## Hg2Pt2Cs (space group I4/mmm, no. 139)
r2SCAN+rVV10 results
bulk modulus: 73 GPa

## Tl3SbTeSe2 (space group P21, no. 4)
r2SCAN+rVV10 results
bulk modulus: 23 GPa

## CaCo2O4 (space group Pmmn)
r2SCAN+U results
bulk modulus: 164 GPa

## CoTiP (space group Pnma, no. 62)
DFT-r2SCAN results
bulk modulus: 226 GPa

## AlV3C (space group Pm-3m, no. 221)
DFT-r2SCAN results
bulk modulus: 169 GPa

## dibarium silicide (space group Pnma, no. 62)
r2SCAN+rVV10 results
bulk modulus: 25 GPa

## ScCsF4 (space group P4/mmm, no. 123)
DFT-r2SCAN results
bulk modulus: 47 GPa

## AlPS4 (space group P-42c)
r2SCAN+rVV10 results
bulk modulus: 20 GPa

## HgBaO2 (space group P63/mmc, no. 194)
DFT-r2SCAN results
bulk modulus: 52 GPa

## Ti2MgB2O (space group Cmmm, no. 65)
DFT-PBE results
bulk modulus: 172 GPa

## Ru2Ge (space group Pnma, no. 62)
r2SCAN+rVV10 results
bulk modulus: 263 GPa

## chalcopyrite CdSnAs2 (space group I-42d)
r2SCAN+rVV10 results
bulk modulus: 58 GPa

## RbHgScF6 (space group Pmmm), no spin
r2SCAN+rVV10 results
bulk modulus: 70 GPa

## Gd2Pt11 (space group P6/mmm)
DFT-PBE results
bulk modulus: 191 GPa

## ReW3B4 (space group Pmm2, no. 25)
DFT-r2SCAN results
bulk modulus: 360 GPa

## elpasolite Rb2NaYF6 (space group Fm-3m)
DFT-r2SCAN results
bulk modulus: 41 GPa

## Ir3ErB (space group Pm-3m, no. 221)
DFT-PBE results
bulk modulus: 226 GPa

## TiMgN2 (space group I41/amd, no. 141), no spin
DFT-r2SCAN results
bulk modulus: 231 GPa

## In7Au6La5 (space group Amm2, no. 38)
DFT-r2SCAN results
bulk modulus: 77 GPa

## FeGdSi2 (space group Cmcm, no. 63)
DFT-r2SCAN results
bulk modulus: 115 GPa

## GdRuPH (space group P4/nmm)
DFT-r2SCAN results
bulk modulus: 115 GPa

## AlMg2BiO6 (space group R3, no. 146)
DFT-r2SCAN results
bulk modulus: 172 GPa

## Gd3CoRh2Sn3 (space group P-62m)
DFT-r2SCAN results
bulk modulus: 108 GPa

## TlLuMg3S5 (space group Pmm2)
r2SCAN+rVV10 results
bulk modulus: 67 GPa

## Gd4NH4 (space group P-3m1, no. 164)
DFT-r2SCAN results
bulk modulus: 76 GPa

## 211 MAX phase AlNb2C
DFT-r2SCAN results
bulk modulus: 185 GPa
experiment: bulk modulus 208 GPa (powder, synchrotron X-ray diffraction in diamond-anvil cell)

## GaNiHf (space group P-62m, no. 189)
DFT-PBE results
bulk modulus: 149 GPa

## Cu2BiLaSe4 (space group P3m1, no. 156)
DFT-r2SCAN results
bulk modulus: 61 GPa

## Ti2MgPbO6 (space group R-3, no. 148)
r2SCAN+rVV10 results
bulk modulus: 61 GPa

## GdB2C (space group Pmma, no. 51)
DFT-r2SCAN results
bulk modulus: 155 GPa

## cubic perovskite lead metagermanate
DFT-r2SCAN results
bulk modulus: 193 GPa
experiment: bulk modulus 196 GPa (powder, Birch-Murnaghan fit to diamond-anvil-cell P-V data)

## W2VNb (space group Immm, no. 71)
DFT-r2SCAN results
bulk modulus: 248 GPa